DFT results

| formula | symmetry | case | method | remark | result | expt. |
|---|---|---|---|---|---|---|
| Pb3SnF8 | Pm-3m, No. 221 | - | PBEsol | - | electron band mass 0.68 m_0 | - |
| AlIn3O6 | R3, No. 146 | - | PBEsol | - | crystal density 6.710 g/cc; average nearest-neighbor distance 1.996 Å; unit-cell parameter a 5.337 Å; c-axis lattice parameter 14.07 Å; average distance from In to its 6 nearest neighbors 2.194 Å | - |
| Al3Cu2Ir(1 0 0) | Cmmm, No. 65 | 4.2 Å film | PBE | doubtful: it includes the strain energy of another functional's geometry | E_surf 1.2 J m⁻² | - |
| AlCuTi2(1 1 0) | Pmmm, No. 47 | 9.2 Å film | PBEsol | - | E_surf 1.9 J m⁻² | - |
| CdZnSn2O6 | R3 | neutral Zn-on-Cd antisite, 40-atom cell, from the pure elements | LDA | doubtful: it includes the strain energy of another functional's geometry | defect formation energy 0.0 eV | - |
| SnHfS2Se2 | P2/m, No. 10 | 2D slab, 3 layers | PBE+D3(BJ) | - | WF 5.9 eV | - |
| NbTi3Si2Ge2 | Pm | Cu substituting for Si (site 1 of 2), 1 in 8 | PBE | - | unit-cell parameter a 4.475 Å; cell parameter along the b axis 3.652 Å; c-axis lattice parameter 7.647 Å; average distance from the dopant site to its 12 nearest neighbors 2.796 Å; volumetric strain based on volume per atom -0.873 % | - |
| fcc Ir | - | - | rSCAN | - | density of states within about 0.4 eV of the Fermi energy 0.860 states/eV per atom | - |
| alpha-cristobalite SiO2(0 0 1) | P41212, No. 92 | 8.9 Å film | revPBE | - | VBM depth below vacuum 7.9 eV | SiO2 (amorphous): ionisation energy = 9.4 eV |
| PtSrSb | P-6m2, No. 187 | neutral Sb-site vacancy (VSb), under +0.75% of biaxial strain in the (0001) plane (on the ordered crystal's own axes), 24-atom cell, from the pure elements | PET-MAD-S 1.6 (machine-learned potential) | - | defect formation energy 2.9 eV | - |
| MoWS4 | - | 2D slab | PBEsol | - | conduction band minimum below the vacuum level 4.1 eV | - |
| Zr2CoFeIn | Cmmm | - | PBEsol | - | crystal density 8.181 g/cc; average nearest-neighbor distance 2.554 Å; unit-cell parameter a 9.935 Å; cell parameter along the b axis 10.14 Å; c-axis lattice parameter 3.319 Å; average distance from Fe to its 9 nearest neighbors 2.696 Å | - |
| Bi2Se | P-3m1, No. 164 | neutral Se-site vacancy (VSe) (6-fold site), 36-atom cell, Se-rich | MACE-MPA-0 (machine-learned potential) | - | defect formation energy 1.2 eV | - |
| CdZn3O4 | P3m1 | neutral Zn-on-Cd antisite (site 2 of 2), 48-atom cell, from the pure elements | PBE | - | defect formation energy -1.1 eV | - |
| orthorhombic GeS | Pnma | sheet, 4 layers | rev-vdW-DF2 | - | VBM depth below vacuum 5.1 eV | GeS (orthorhombic layered, Pnma): ionisation energy = 5.74 eV (XPS) |
| CrB-type SrSi(0 0 1) | - | 8.1 Å film | PBE | - | WF 2.9 eV | - |